r2SCAN gives LaAlO₃ in Pm3̄m (cell parameters taken from LaTiO₃) a theoretical lowest direct bandgap of 3.989 eV. In the lab, unstrained LaAlO3 (perovskite, R-3c) shows a band gap of 5.6 eV. r2SCAN0 gives FeSn2C6P6 in P-31m a theoretical lowest direct bandgap of 2.144 eV. HSE06+D3 gives C6H8O5 in P2/c (at 3 GPa) a theoretical lowest direct bandgap of 4.299 eV. DD-RSH-CAM predicts that LiCoC₄O₄ in P4̄3m (8 GPa) has a theoretical lowest direct bandgap of 7.486 eV. PBEsol gives ordered Si₀.₅Sn₀.₅ in P3m1 a theoretical lowest direct bandgap of 0.300 eV. r2SCAN gives Y₄Hf₃Zr₃O₁₈ in Cm a theoretical lowest direct bandgap of 3.448 eV. evGW0@r2SCAN gives InZnI₃ in C2/m a theoretical lowest direct bandgap of 4.421 eV and a median optical transition energy E_med of 7.223 eV. AM05 gives Sr₂SnO₄ in Fddd a theoretical lowest direct bandgap of 2.575 eV. Experiment gives Sr2SnO4 (Cmce) an optical gap of 4.6 eV (roughly, at an unstated temperature, by optical absorption). HSE06 gives Ga2Al4P3Sb3 in P-4m2 (-3.6% biaxial strain in the (001) plane) a theoretical lowest direct bandgap of 1.144 eV, a total energy per atom referenced to zero strain of 24.90 meV per atom and a ⟨σ∥⟩ (tension positive) of -4.627 GPa. HSE06 predicts that Ca₂CdPBi in Cmc2₁ (-0.75% [100] uniaxial strain) has a theoretical lowest direct bandgap of 0.792 eV, a total energy per atom referenced to zero strain of 0.452 meV per atom and a σ_uniaxial (tensile > 0) of -0.638 GPa. HSE06 predicts that AgGaSe2O8 in C2/m (+1.2% uniaxial strain along [001]) has a theoretical lowest direct bandgap of 3.421 eV, a total energy per atom referenced to zero strain of 0.024 meV per atom and a σ_uniaxial (tensile > 0) of 0.281 GPa. HSE06 predicts that KAlSe2 in I-42d has a theoretical lowest direct bandgap of 3.757 eV and a hole conductivity effective mass (directional harmonic mean) of 0.793 mₑ. HSE06+D3 gives TeSe in P1 (-1% [100] uniaxial strain) (remark: doubtful: the step to a band edge, which was taken from another method's bands, may not hold here) a theoretical lowest direct bandgap of 1.532 eV. In experiments on unstrained Se0.5Te0.5 (alloy, P3121), the optical gap is 0.75 eV (approximate, nominal composition, optical absorption). LC-ωPBE predicts that La₃O₄At in P4/mmm has a theoretical lowest direct bandgap of 9.043 eV and a median optical transition energy E_med of 14.41 eV. PBE0 predicts that ScZrNO₂ in I2₁2₁2₁ has a theoretical lowest direct bandgap of 4.572 eV. HSE06 gives FeMoO₄Cl in P4/nmm a theoretical lowest direct bandgap of 3.516 eV and a largest atomic spin magnetic moment of 4.109 μ_B.